Computed values

Formula & Symmetry & Case & Functional & Remark & Result & lab value \\
\hline
2H-silicon carbide & #186 & started as wurtzite & PBE & - & relative energy E_rel (reference: P3m1 structure) 2.80 meV per atom & - \\
Eu₂MgO₃ & #71 & - & MACE-MPA-0 (machine-learned potential) & - & B_0 100 GPa & - \\
Li₄Mn₃GaO₈ & #5 & - & r2SCAN & - & maximum spin magnetic moment on a single atom 3.730 Bohr magnetons & - \\
zinc-blende SiGe & - & - & PBEsol & without LO-TO splitting & highest phonon wavenumber at q = 0 (without LO–TO splitting) 404 cm^-1 & Si0.5Ge0.5 (diamond-type random alloy, Fd-3m): highest zone-centre phonon = 490 cm⁻¹ (film, 300 K, Raman scattering) \\
EuPd2 & Fd-3m & - & PET-OMat-S (machine-learned potential) & - & cell volume per atom 20.0 Å³ per atom & - \\
TiSiC₂ & #156 & - & PBE & - & ΔH_f -0.15 eV per atom & - \\
hexagonal yttrium oxide & #164 & +2% biaxial strain in the (10-10) plane & CHGNet 0.3.0 (machine-learned potential) & without LO-TO splitting & highest phonon wavenumber at q = 0 (without LO–TO splitting) 480 cm^-1 & unstrained Y2O3 (Ia-3): highest zone-centre phonon = 592 cm⁻¹ (powder, Raman) \\
TaGe & #216 & - & PBEsol+SOC & - & ΔH_f 1.10 eV per atom & - \\
K₂Ge₂Cr₂O₇ & #1 & - & PBE+U & - & magnetization M 0.00 μB/atom & - \\
In2CdS4 & Fd-3m & - & LDA & - & density 5.010 g/cm³; average nearest-neighbor distance 2.528 Å; cell length a 10.76 Å; average distance from the In site to its 6 nearest neighbors 2.596 Å & density = 5 g/cm³, a = 10.854 Å (powder X-ray diffraction) \\
TiCr₃O₆ & #146 & - & PET-OMat-S (machine-learned potential) & - & C44 99.49 GPa & - \\
zinc-blende aluminum phosphide & - & - & rSCAN & - & ΔH_f -0.78 eV per atom & formation enthalpy = -39.8 kcal/mol, or -0.863 eV/atom (298 K) \\
Pb₃ZrHf₂O₉ & #25 & - & r2SCAN & without LO-TO splitting & highest phonon wavenumber at q = 0 (without LO–TO splitting) 728 cm^-1 & - \\
Co2OF2 & I4/mmm & - & PBE+U & - & maximum spin magnetic moment on a single atom 2.690 Bohr magnetons & - \\
PdPt₂Ni & #47 & -2.4% uniaxial strain along [010] & LDA & doubtful & cell volume per atom 13.5 Å³ per atom & - \\
BaSrFeF₆ & #41 & - & PBE+U & - & magnetization M 0.44 μB/atom & - \\
tetragonal BaTiO3 & P4mm & +1% uniaxial strain along [100], other dimensions held & GLLB-SC & doubtful & m_h* (harmonic average over directions) 1.382 m0 & - \\
V₂N (divanadium nitride) & #164 & on the lattice of Ta2N & LDA & without LO-TO splitting & highest phonon wavenumber at q = 0 (without LO–TO splitting) 520 cm^-1 & - \\
IrNi₃Si₄ & #6 & - & PBE & - & ΔH_f -0.55 eV per atom & - \\
PbCdSeTe & #160 & at 2 GPa & PBE & - & cell length a 4.310 Å; lattice parameter c 21.00 Å; density 7.758 g/cm³; average nearest-neighbor distance 2.969 Å; shortest center-to-vertex distance in the Te coordination polyhedron 3.022 Å; longest center-to-vertex distance in the Te coordination polyhedron 3.199 Å & - \\
ZrMoN2 & P-3m1 & - & optB86b-vdW & - & computed band gap 0.00 eV & - \\
1T-vanadium(II) chloride & - & - & PBE+U & not the ground state & maximum spin magnetic moment on a single atom 2.637 Bohr magnetons & - \\
Sr2TiLaO6 & Fm-3m & - & MACE-MPA-0 (machine-learned potential) & - & frequency of the lowest Γ-point optical mode (negative values denote imaginary frequencies) -192.0 cm^-1 & - \\
SnCu & #123 & - & PBE & - & electronic density of states near the Fermi level (within about 0.2 eV) 0.394 states/eV per atom; average v_F 12.01 10⁵ m/s; C11 76.97 GPa; C12 60.70 GPa; C13 74.08 GPa; C33 78.80 GPa & - \\
PbTiO2Te & P4/mmm & - & r2SCAN & without LO-TO splitting & highest phonon wavenumber at q = 0 (without LO–TO splitting) 346 cm^-1 & - \\
Ga3AlO6 & Cm & - & LDA & - & computed band gap 2.65 eV & Al0.5Ga1.5O3 (alloy, monoclinic beta, C2/m): band gap = 5.15 eV (film, XPS energy loss onset) \\
hexagonal Mn₃Ga & - & - & r2SCAN & not the ground state & magnetization M 2.15 μB/atom & saturation moment per atom = 0.015 μB (Ni3Sn type (D0_19), 0 K, from saturation magnetization) \\
cubic K2SiF6 & Fm-3m & -0.8% uniaxial strain along [001] & r2SCAN+D3(BJ) & - & computed band gap 8.16 eV & unstrained K2SiF6 (Fm-3m): optical gap = 9.6 eV (powder, 7.3 K, exciton peak in synchrotron VUV luminescence excitation spectrum) \\
SnGe & P63mc & - & PBE & without LO-TO splitting & highest phonon wavenumber at q = 0 (without LO–TO splitting) 222 cm^-1 & - \\
B₂NP & #156 & - & r2SCAN & - & average electron effective mass 0.41 m0 & - \\
TiO2 & P3121 & +1% uniaxial strain along [11-20] & r2SCAN & - & E_strain 0.324 meV per atom; uniaxial stress σ (positive in tension) 0.523 GPa & - \\
Hf4S3Te3Se2 & - & sheet, +2% biaxial strain in its plane & LAK & - & ionization potential 5.09 eV & - \\